According to hybrid DFT (HSE06), the (10-10) surface of Mg3Ir2PtIn3 in P-62m (6.6 Å film) has a calculated band-gap energy of 0.00 eV.

According to hybrid DFT (HSE06), the Ti$_3$TaMo$_8$ (001) surface in Immm (thickness t = 4.8 Å) has a calculated band-gap energy of 0.00 eV.

At the OFR2 level, the Hf$_2$In$_4$Ga (100) surface in P4/mbm (thickness t = 15.0 Å) shows a calculated band-gap energy of 0.00 eV.

According to HSEsol, the (100) surface of Ta2Ni3 in P4/nmm (9.4 Å film) has a calculated band-gap energy of 0.00 eV.

At the hybrid DFT (HSE06) level, Hf2Cu2Ga in P4/mbm shows a calculated band-gap energy of 0.00 eV.

At the HSE12s level, the CuGa$_2$AsTe$_2$ (100) surface in I-4m2 (thickness t = 8.3 Å) shows a calculated band-gap energy of 0.67 eV.

At the HSE03 level, V9Cu in Cmmm shows a calculated band-gap energy of 0.00 eV.

According to GAM, the CoAg$_2$Cu$_3$ (10-10) surface in P-3m1 (thickness t = 9.2 Å) has a calculated band-gap energy of 0.00 eV.

According to DFT-PBEsol, the Ni$_4$ZnAl (100) surface in C2/m (thickness t = 3.8 Å) has a calculated band-gap energy of 0.00 eV.

At the HSE06+D3 level, SbSe$_2$ in P-1 shows a calculated band-gap energy of 1.30 eV.

At the HSEsol level, the TaNiGe (001) surface in Pnma (thickness t = 3.6 Å) shows a calculated band-gap energy of 0.00 eV.

At the hybrid DFT (HSE06) level, the (110) surface of Rh5Pt3 in P4/mmm (7.7 Å film) shows a calculated band-gap energy of 0.00 eV.

At the HSEsol level, fergusonite DyNbO$_4$ shows a calculated band-gap energy of 4.88 eV. Experiment gives it a band gap of 4.9 eV (monoclinic fergusonite, powder, 300 K, diffuse reflectance).

At the hybrid DFT (HSE06) level, Mg$_6$YSc$_3$Co$_4$ in Cm shows a calculated band-gap energy of 0.00 eV.

At the DFT-PBEsol level, MnFe3PtNi3 in P4mm shows a calculated band-gap energy of 0.00 eV.

At the MGGAC level, a (101) surface slab of NbIr (thickness of about 9 Å, with substitution of the outermost Nb by Ta) shows a calculated band-gap energy of 0.00 eV.